{"formula": "ordered Hf0.2Zr0.8N", "sg": "I4/m, #87", "case": "under uniaxial strain of -1% in the [001] direction", "xc": "GGA-PBEsol", "volume [Å³/atom]": 12}
{"formula": "ruthenium arsenide", "sg": "P63mc, #186", "xc": "GGA-PBEsol", "volume [Å³/atom]": 20}
{"formula": "Si8Ge7C", "sg": "F-43m, #216", "xc": "PET-MAD-S 1.6 (machine-learned potential)", "volume [Å³/atom]": 20}
{"formula": "Pb3C2Ge", "sg": "P3m1", "xc": "DFT-LDA", "volume [Å³/atom]": 21}
{"formula": "FePt2Co intermetallic", "sg": "P4/mmm, #123", "xc": "PET-OMat-S (machine-learned potential)", "volume [Å³/atom]": 13}
{"formula": "C54 titanium disilicide", "xc": "SevenNet-l3i5 (machine-learned potential)", "volume [Å³/atom]": 14, "experiment": "volume 14.14 Å³/atom (diffraction)"}
{"formula": "Tl2TaNbS5O", "sg": "Pmmm", "xc": "GGA-PBEsol", "volume [Å³/atom]": 21}
{"formula": "Y3Sc3InN7", "sg": "R3m", "case": "-1.5% biaxial strain in the (0001) plane", "xc": "PET-OMat-S (machine-learned potential)", "volume [Å³/atom]": 13}